Computed values

delta-WN (P-6m2), +3.6% shear strain between [11-20] and [0001] / TPSS / DOS near E_F (about ±0.2 eV) 0.508 states/eV per atom / Fermi-surface average of v_F 7.005 10⁵ m/s
tetragonal CuAl2 (#139), ε_biax = +2.4% in the (001) plane / r²SCAN / average volume per atom 15 Å³/atom; vs observed: unstrained CuAl2 (I4/mcm): volume 14.96 Å³/atom (diffraction)
monoclinic Ta3NbN4O4 (#8), under biaxial strain of -3% in the (100) plane, other dimensions fixed / GGA-PBE / harmonic average of the effective mass of holes over crystal directions 1.018 m_0 / elastic strain energy 42.13 meV atom⁻¹ / average in-plane stress (σ_xx + σ_yy)/2 (tensile > 0) -16.89 GPa
anti-NiAs-type NbN / PET-OMat-S (machine-learned potential) / elastic modulus C44 178.0 GPa / ν (Hill average) 0.270 / polycrystalline longitudinal sound velocity 8.300 km s⁻¹ / polycrystalline transverse sound velocity 4.660 km s⁻¹ / Debye temperature Θ_D from the average sound velocity 695.7 K; vs observed: NbN (hexagonal epsilon-NbN, P63/mmc): Poisson's ratio 0.272 (ceramic, 300 K, ultrasonic interferometry), longitudinal speed of sound 8.77 km/s (ceramic, 300 K, ultrasonic interferometry), transverse speed of sound 4.91 km/s (ceramic, 300 K, ultrasonic interferometry); NbN (phase not stated): Debye temperature 309 K
LuNi2B2C (I4/mmm), +2.4% biaxial strain in the (110) plane / PET-OMAD-S (machine-learned potential) / elastic strain energy 14.52 meV atom⁻¹ / average in-plane stress (σ_xx + σ_yy)/2 (tensile > 0) 9.251 GPa
orthorhombic W2Re (#69) / TPSS / calculated VBM–CBM gap 0.0 eV
tetragonal ScP2S4Br (#123) / r²SCAN / enthalpy of formation -0.5 eV/atom
YScIn2N4 (Cm) / GGA-PBE / harmonic average of the effective mass of holes over crystal directions 0.571 m_0
tetragonal ordered Zr0.75Ti0.25O2 (#121), ε_biax = -2% in the (110) plane / SevenNet-l3i5 (machine-learned potential) / average volume per atom 11 Å³/atom
rhombohedral ZrAg (#166) / DFT-LDA / average volume per atom 19 Å³/atom; vs observed: ZrAg (P4/nmm): volume 19.85 Å³/atom (diffraction)
tetragonal ordered Si0.5Ge0.5 (#119), lattice parameters set to SiSn values / DFT-LDA / DOS near E_F (about ±0.2 eV) 0.455 states/eV per atom / Fermi-surface average of v_F 11.72 10⁵ m/s
MoTe2, two-dimensional structure / RPBE / E_vac − E_VBM 4.7 eV
PbF2 (Fm-3m), -2.4% biaxial strain in the (001) plane / GGA-PBE / calculated lowest direct band-gap energy E_dir 4.432 eV; vs observed: unstrained PbF2 (Fm-3m): band gap 5.84 eV (298 K, reflectance)
MnFe2Pd4Pt5 (Pmm2) / DFT-LDA / net magnetization 1.1 μ_B/atom
cubic MgSc2O4 (#227) / GGA-PBEsol / calculated VBM–CBM gap 3.9 eV
rocksalt PbSe (#225) / r²SCAN+rVV10 / average volume per atom 29 Å³/atom; vs observed: volume 28.67 Å³/atom (298 K, diffraction)
Ta2Sn (P63/mmc), on the lattice of Ta2Ga / GGA-PBE / ⟨d_NN⟩ 2.701 Å / ⟨d_NN⟩ (Sn site, 11-fold coordination) 2.871 Å
monoclinic ordered In0.5Al0.5N (#8) / GGA-PBE / m_e* 0.15 m_0
cubic NaAgO (#216), ε_biax = +2% in the (001) plane / PET-MAD-S 1.6 (machine-learned potential) (remark: without LO-TO splitting) / highest phonon wavenumber at q = 0 (without LO–TO splitting) 240 cm-1
CsCl-type CuZr, ε_biax = +2% in the (111) plane / EAM (force field) / average volume per atom 17 Å³/atom
In2AlGaO6 (Cm) / GGA-PBEsol / average volume per atom 12 Å³/atom
tetragonal WSi2 (#139), under uniaxial strain of +2% in the [001] direction, other dimensions fixed / PET-OMat-S (machine-learned potential) (remark: without LO-TO splitting) / highest phonon wavenumber at q = 0 (without LO–TO splitting) 407 cm-1; vs observed: WSi2 (I4/mmm): highest zone-centre phonon 450 cm⁻¹ (film, Raman scattering)
tetragonal Pt5Rh3 (#139) / GGA-PBEsol / cell length a 5.472 Å / lattice constant c 7.724 Å / ρ_calc 18.44 g/cm³ / ⟨d_NN⟩ 2.733 Å / minimum first-shell distance around Pt 2.733 Å / longest Pt bond length in the first coordination shell 2.736 Å
trigonal RhPt2Ni (#156) / DFT-LDA (remark: doubtful: it includes the strain energy of another functional's geometry) / enthalpy of formation 0.1 eV/atom
trigonal Si3As4 (#159), ε_biax = -3.6% in the (0001) plane / HSE03 (remark: doubtful: the step to a band edge, which was taken from another method's bands, may not hold here) / calculated lowest direct band-gap energy E_dir 0.610 eV
vacancy-ordered double perovskite Cs2PtCl6 / GGA-PBE / ν (Hill average) 0.278 / polycrystalline longitudinal sound velocity 2.629 km s⁻¹ / polycrystalline transverse sound velocity 1.459 km s⁻¹ / Debye temperature Θ_D from the average sound velocity 155.6 K
orthorhombic GaAlAsSb (#25), lattice parameters set to GaAlPSb values / r²SCAN / min. optical phonon freq. at Γ (imag. as negative) 67.60 cm-1
LiAg3Rh2O6 (C2/m), +4.5% uniaxial strain along [001] / GGA-PBE / DOS near E_F (about ±0.4 eV) 0.481 states/eV per atom / spin polarization P close to the Fermi level -42.71 % / max. atomic spin moment m_s 0.567 μ_B / elastic strain energy 10.74 meV atom⁻¹ / uniaxial stress (tension positive) 6.297 GPa
triclinic Mg2Zn2Si4P3N5 (#1), ε_[100] = -2%, uniaxial / GGA-PBE / harmonic average of the effective mass of holes over crystal directions 1.391 m_0 / elastic strain energy 4.175 meV atom⁻¹ / uniaxial stress (tension positive) -4.772 GPa
CdZnO2 (P-6m2) / revPBE / calculated VBM–CBM gap 0.0 eV
Mg3SSe2 (I-4m2) / PBE0 / calculated lowest direct band-gap energy E_dir 4.471 eV
trigonal HgZn3S2Se2 (#156) / GGA-PBEsol (remark: doubtful) / total (electronic + ionic) dielectric constant 12